Simulation summary

At the DFT (LDA) level, ZrTe2 (space group P-3m1, #164) shows an enthalpy of formation of -0.95 eV atom⁻¹. As measured, it has a formation enthalpy of -294.1 kJ/mol (powder, 298.15 K, fluorine combustion calorimetry).
According to PET-OMat-S (machine-learned potential), a 2D form of VSe2 (space group P-3m1, #164) (thickness 1 layer) (remark: not the ground state; doubtful: it includes the strain energy of another functional's geometry) has an enthalpy of formation of -0.70 eV atom⁻¹.
At the RPBE+D3 level, CrB-type BaPb (remark: doubtful: it includes the strain energy of another functional's geometry) shows an enthalpy of formation of -0.55 eV atom⁻¹. Experimentally, BaPb (Cmcm) has a formation enthalpy of -150 kJ/mol.
At the PET-OMAD-S (machine-learned potential) level, ZrWGe2Si2 (space group Amm2, #38) shows an enthalpy of formation of -0.30 eV atom⁻¹.
According to DFT-PBEsol, Pb2GeSiO8 (space group I-4) has an enthalpy of formation of -1.54 eV atom⁻¹.
At the DFT-PBE level, a 2D form of Hf2ZrSnSe8 (remark: doubtful: it includes the strain energy of another functional's geometry) shows an enthalpy of formation of -1.05 eV atom⁻¹.
At the MACE-MPA-0 (machine-learned potential) level, SnSi5Ge6 (space group P-4m2, #115) shows an enthalpy of formation of 0.05 eV atom⁻¹.
At the DFT-PBE level, zinc-blende InSb shows an enthalpy of formation of -0.12 eV atom⁻¹. Experimentally, it has a formation enthalpy of -30.5 kJ/mol, or -0.158 eV/atom (zincblende, 300 K).
At the DFT-PBEsol level, Cs2FI (space group P4/mbm) shows an enthalpy of formation of -2.13 eV atom⁻¹.
According to DFT-PBEsol, Ca2BrCl3 (space group Pm, #6) has an enthalpy of formation of -2.38 eV atom⁻¹.
At the SevenNet-l3i5 (machine-learned potential) level, polar orthorhombic ZrO2 shows an enthalpy of formation of -3.32 eV atom⁻¹. When ZrO2 (α, monoclinic, P21/c) is measured, the formation enthalpy is -263.04 kcal/mol (single crystal, 298.15 K).
At the PBEsol+D3(BJ) level, RbHg4As3 (space group P4/mmm, #123) (remark: doubtful: it includes the strain energy of another functional's geometry) shows an enthalpy of formation of 0.03 eV atom⁻¹.
At the DFT-PBE level, SnGeSi4 (space group Cm, #8) (remark: doubtful: it includes the strain energy of another functional's geometry) shows an enthalpy of formation of 0.17 eV atom⁻¹.
According to DFT-r2SCAN, Cu2HfP2 (space group P-3m1, #164) (remark: doubtful: it includes the strain energy of another functional's geometry) has an enthalpy of formation of -0.71 eV atom⁻¹.
According to LAK, YScTa2O8 (space group P1) (remark: doubtful: it includes the strain energy of another functional's geometry) has an enthalpy of formation of -3.52 eV atom⁻¹.
According to SevenNet-l3i5 (machine-learned potential), VTaC2 (space group P4/mmm, #123) has an enthalpy of formation of -0.49 eV atom⁻¹.
At the MACE-MPA-0 (machine-learned potential) level, Ni2In3 (space group P-3m1, #164) shows an enthalpy of formation of -0.17 eV atom⁻¹. In experiments on it, the formation enthalpy is -103.6 kJ/mol (298.15 K, experimental value quoted from Schmid).
At the PET-MAD-S 1.6 (machine-learned potential) level, AlSb (space group F-43m, #216) shows an enthalpy of formation of -0.26 eV atom⁻¹. Experiment gives it a formation enthalpy of -50.2 kJ/mol (cubic, 298 K).
At the PET-OMAD-S (machine-learned potential) level, ZrTa2C3 (space group P-3m1) shows an enthalpy of formation of -0.83 eV atom⁻¹.
At the DFT-PBE level, TaNbW2Se8 (space group Pmm2, #25) (remark: doubtful: it includes the strain energy of another functional's geometry) shows an enthalpy of formation of -0.68 eV atom⁻¹.
According to DFT-r2SCAN, Ba2ZrTiO6 (space group Fm-3m, #225) has an enthalpy of formation of -3.48 eV atom⁻¹.
At the DFT (LDA) level, a 2D form of Al5GaTe3Se3 (remark: doubtful: it includes the strain energy of another functional's geometry) shows an enthalpy of formation of -0.44 eV atom⁻¹.
At the MACE-MPA-0 (machine-learned potential) level, GeSi2O6 (space group C2/c, #15) shows an enthalpy of formation of -2.50 eV atom⁻¹.
According to DFT (LDA), Rb2MgZnH6 (space group Fm-3m, #225) has an enthalpy of formation of -0.28 eV atom⁻¹.
At the optB88-vdW level, HfPtS2Se2 (space group Pm) shows an enthalpy of formation of -1.01 eV atom⁻¹.
At the DFT-r2SCAN level, ZrTa3C4 (space group P21/m) shows an enthalpy of formation of -0.85 eV atom⁻¹.
According to PBE+D3, Bi4AsTe3SeBr (space group Cm, #8) (remark: doubtful: it includes the strain energy of another functional's geometry) has an enthalpy of formation of -0.25 eV atom⁻¹.
According to DFT-PBE, Pt2GeSi (space group Pmn21, #31) (remark: doubtful: it includes the strain energy of another functional's geometry) has an enthalpy of formation of -0.49 eV atom⁻¹.
At the SCAN level, NaLiSe (space group F-43m, #216) (remark: doubtful: it includes the strain energy of another functional's geometry) shows an enthalpy of formation of -1.28 eV atom⁻¹.
At the DFT (LDA) level, RhCo (space group C2/m) (remark: doubtful: it includes the strain energy of another functional's geometry) shows an enthalpy of formation of 0.07 eV atom⁻¹.
At the PBEsol+D3(BJ) level, a sheet of Al4TeSeO2 (remark: doubtful: it includes the strain energy of another functional's geometry) shows an enthalpy of formation of -1.09 eV atom⁻¹.
According to r2SCAN+D3(BJ)-ATM, NbBr4 (space group C2/m) has an enthalpy of formation of -1.28 eV atom⁻¹.